Calculations on LiFeP2O7 (space group P21) with r²SCAN+U yield a theoretical band gap of 3.00 eV. When it is measured, the optical gap is 2.58 eV (single crystal, absorption edge in optical transmission).
Calculations on cubic SnS2 (space group #227) (at 600 K) with r2SCAN yield a lattice thermal conductivity of 3.2 W/(m K), an isotopically pure lattice thermal conductivity of 3.2 W/(m K), a lattice thermal conductivity in 100 nm grains of 2.1 W/(m K), a lattice thermal diffusivity of 1.9 mm²/s, an isochoric heat capacity of 1.70 MJ/(m³ K) and a heat capacity weighted anharmonic linewidth percent of frequency of 4.2.
Calculations on monoclinic BaSr2Mn2Si4O14 (space group #5) with r²SCAN+U yield a mean phonon frequency (Ba) of 102 cm-1, a mean phonon frequency (Sr) of 140 cm-1, a mean phonon frequency (Mn) of 277 cm-1, a mean phonon frequency (Si) of 581 cm-1 and a mean phonon frequency (O) of 485 cm-1.
Calculations on Mg2MnF6 (space group P-31m) with HSE06 yield an electronic permittivity of 2.05, a refractive index of 1.43, a birefringence of 0.008, a reflectance below the gap of 0.031 and an electronic polarisability of 6.38 Å³ per formula unit.